Calculated properties

ordered Ga0.5Al0.5Sb (Cm), uniaxial strain ∥ [100]: +3.6% by PET-OMAD-S (machine-learned potential) => volume 29.4 Å³/atom
In4GaAs2Bi3 (I-4m2) by GGA-PBE => volume 34.3 Å³/atom
gallium(II) telluride, 2D sheet, lattice parameters set to GaSe values by GGA-PBEsol => electron affinity 3.66 eV
Ba2ZnN2 (I4/mmm) by r²SCAN => calculated smallest direct gap 0.663 eV
ScGe2SbTe5 (P3m1) by HSE => calculated smallest direct gap 0.646 eV
PtNiO4 (C2/m), -3% (100) biaxial strain by PBE+D3(BJ) => energy relative to the unstrained cell 25.36 meV/atom, mean in-plane stress, positive in tension -12.19 GPa
ordered Sc0.5Al0.5N (Pna2_1), at p = 9 GPa by PW91 (remark: doubtful: it includes the strain energy of another functional's geometry) => enthalpy relative to the P4/mmm structure 26.16 meV/atom
RuV3O8 (Cmmm) by GGA-PBE (remark: doubtful) => longest distance from O to its first shell of neighbours 2.008 Å
Li2N2S3O3 (C2) by GGA-PBE => calculated smallest direct gap 1.008 eV
CoRuAl2 (P4/mmm) by GGA-PBEsol => density of states within about 0.2 eV of the Fermi level 0.549 states/eV per atom, mean Fermi velocity 4.055 10⁵ m/s, shear modulus (Hill average) 117.8 GPa, Young's modulus (Hill average) 296.3 GPa, elastic constant C11 323.0 GPa, elastic constant C12 134.5 GPa
MnCoB4 (Pmm2), +2.4% biaxial strain in the (001) plane by GGA-PBEsol => longest distance from Mn to its first shell of neighbours 2.116 Å, strain normal to the (001) plane -0.708 %
MoPt2Si3 (Pmc2_1), uniaxial strain ∥ [001]: -0.75% by GGA-PBE => volume 14.9 Å³/atom [observed: unstrained MoPt2Si3 (Pmc21): volume = 14.57 Å³/atom (293 K, diffraction)]